{"formula": "ordered Mo0.5W0.5CrSi4", "sg": "P-1, No. 2", "xc": "LDA", "remark": "doubtful: it includes the strain energy of another functional's geometry", "energy of mixing ΔE_mix (reference states: WCrSi4 and MoCrSi4, both in space group C2/m) [meV/atom]": -0.281}
{"formula": "ordered Cd0.5Zn0.5Te", "sg": "I-42d, No. 122", "case": "(1 1 0) slab, t_film = 4.5 Å", "xc": "PET-OMat-S (machine-learned potential)", "E_surf [J m-2]": 0.17}
{"formula": "ordered GaP0.5As0.5", "sg": "P3m1, No. 156", "case": "(11-20) slab, t_film = 5.9 Å", "xc": "PET-OMAD-S (machine-learned potential)", "E_surf [J m-2]": 0.70}
{"formula": "InAlSbAs", "sg": "P3m1", "case": "(11-20) surface, 15.3 Å film", "xc": "r2SCAN+D3(BJ)-ATM", "E_surf [J m-2]": 0.63}
{"formula": "1T-hafnium disulphide", "sg": "P-3m1, No. 164", "case": "freestanding sheet, number of layers: 1", "xc": "vdW-DF-cx", "valence band maximum below the vacuum level [eV]": 6.40}
{"formula": "Cd2CaP2", "sg": "P-3m1, No. 164", "xc": "SevenNet-l3i5 (machine-learned potential)", "V/N [Å3/atom]": 22.9, "experiment": "volume = 22.28 Å³/atom (diffraction)"}
{"formula": "clinopyroxene MgGeO3", "sg": "C2/c", "xc": "PBEsol", "V/N [Å3/atom]": 10.9, "experiment": "volume = 10.88 Å³/atom (293 K, diffraction)"}
{"formula": "ordered LiTa0.5Nb0.5O3", "sg": "R3, No. 146", "case": "Mo_Ta defect, substituted fraction x = 1/4", "xc": "PBE", "remark": "doubtful: it includes the strain energy of another functional's geometry", "substitutional energy [eV]": 3.82}
{"formula": "ordered TiSnS2Te1.5Se0.5", "case": "freestanding sheet", "xc": "r2SCAN+D3(BJ)-ATM", "calculated band gap Eg [eV]": 0.00}
{"formula": "TiYO3", "sg": "R3c, No. 161", "xc": "SevenNet-l3i5 (machine-learned potential)", "compression modulus [GPa]": 141, "experiment": "TiYO3 (orthorhombic perovskite (GdFeO3 type), Pnma): bulk modulus = 163 GPa (295 K, synchrotron powder XRD in diamond-anvil cell)"}
{"formula": "ordered In0.625Ga0.375Se0.625S0.375", "sg": "P1, No. 1", "xc": "PBE+D3(BJ)", "length of lattice vector a [Å]": 3.867, "b-axis length [Å]": 6.715, "lattice parameter c [Å]": 16.67}
{"formula": "WSeTe", "case": "freestanding sheet", "xc": "PBE", "remark": "doubtful", "electron affinity (EA) [eV]": 3.24}
{"formula": "Cd6Te5Se", "sg": "P31m, No. 157", "case": "(10-10) slab, t_film = 20.8 Å", "xc": "PBEsol", "calculated band gap Eg [eV]": 0.88}
{"formula": "Co2FeAl", "sg": "P4/mmm, No. 123", "xc": "r2SCAN", "density of states N(E) averaged over approximately EF ± 0.4 eV [states/eV per atom]": 0.293, "spin polarisation near the Fermi level [%]": 24.62, "largest single-site spin moment (m_max) [Bohr magnetons]": 2.922, "experiment": "CoFe0.5Al0.5 (Pm-3m): ordered moment = 2.68 μB (film, 10 nm, for Fe, 300 K, XMCD sum rules)"}
{"formula": "Al8PtCu3Ta4", "sg": "Immm, No. 71", "xc": "PBE", "E_form [eV/atom]": -0.08}
{"formula": "lutetium dihydride", "sg": "I4/mmm, No. 139", "case": "neutral V_H defect, (001) biaxial strain ε = -2%, 24-atom cell, H-rich limit", "xc": "PET-MAD-S 1.6 (machine-learned potential)", "ΔEf [eV]": 1.07}